Computed values

ZrAl3(001) on BeAl2O4(010)
functional: r²SCAN+rVV10
minimum atom–atom distance between film and substrate: 2.14 Å
interfacial dipole shift: 0.764 eV

Ni2Ge(001) on LaMg2(100)
functional: r²SCAN+rVV10
interface separation energy: 3.05 J m⁻²
minimum atom–atom distance between film and substrate: 2.43 Å
contact potential difference Φ(film) − Φ(substrate): 1.64 eV

Ibam Ba2ZnSb2(010) on Pbca HfO2(001), fit 2
functional: r²SCAN+rVV10 with HSE06 band edges
band offset VBM(film) − VBM(substrate): 4.91 eV
band offset CBM(film) − CBM(substrate): -0.489 eV

hexagonal MoS2(0001) on Si(111), lattice match 2
functional: r²SCAN+rVV10
minimum atom–atom distance between film and substrate: 2.44 Å

IrO2(110)/CdZnTe2(001) [zincblende (100)] stack
functional: r²SCAN+rVV10 with HSE06 band edges
remark: this method failed a lab check: a barrier's change between two metals on one substrate
n-type barrier height: 0.185 eV
p-type barrier height: 1.34 eV

Cr(110) coating on CaWO4(001)
functional: r²SCAN+rVV10
equilibrium interface separation deq: 1.61 Å

ZrO2–BeNb interface
functional: r²SCAN
remark: a learned potential made the glass
vacuum WF of the gate electrode with the dielectric removed: 3.91 eV
unrelaxed interfacial separation energy per unit area: 3.31 J m⁻²

Ru2Si(100) on CaZn2As2(0001)
functional: r²SCAN+rVV10
remark: this method failed a lab check: work of separation
interface separation energy: 2.90 J m⁻²

Sc2O3(100) on PbS(100)
functional: r²SCAN+rVV10
interface separation energy: 0.806 J m⁻²
minimum atom–atom distance between film and substrate: 2.24 Å
interfacial dipole shift: -0.0785 eV

Ir2Si(100) on Co2AlSi2(01-11)
functional: r²SCAN+rVV10
interface separation energy: 4.60 J m⁻²
minimum atom–atom distance between film and substrate: 2.27 Å
contact potential difference Φ(film) − Φ(substrate): 0.00290 eV

NaYS2(10-14)/CuInSe2(110) heterointerface
functional: r²SCAN+rVV10 with HSE06 band edges
band offset VBM(film) − VBM(substrate): -1.37 eV
band offset CBM(film) − CBM(substrate): 1.07 eV

Li(100) on HfN(100)
functional: r²SCAN+rVV10
interface separation energy: 1.62 J m⁻²
minimum atom–atom distance between film and substrate: 1.98 Å
contact potential difference Φ(film) − Φ(substrate): 0.827 eV

Zn2NCl (space group Pna2_1)
functional: HSE
calculated Eg^dir: 3.61 eV
experiment: band gap = 3.21 eV

junction between Si0.125Ge0.875 and Si0.96875Ge0.03125, coherently strained to (110)-oriented Ge
functional: HSE06 with spin–orbit coupling
band offset CBM(second layer) − CBM(first layer): -0.403 eV
band offset VBM(first layer) − VBM(second layer): 0.445 eV
calculated energy gap of the first layer: 0.767 eV
calculated energy gap of the second layer: 0.809 eV

CaTe(100) on Ca4As2O(001), lattice match 2
functional: r²SCAN+rVV10
interface separation energy: 0.404 J m⁻²
minimum atom–atom distance between film and substrate: 3.15 Å
interfacial dipole shift: 0.109 eV

F-43m AlP(110) on Fd-3m Ge(110)
functional: r²SCAN+rVV10
interface separation energy: 2.22 J m⁻²
minimum atom–atom distance between film and substrate: 2.39 Å
interfacial dipole shift: -0.208 eV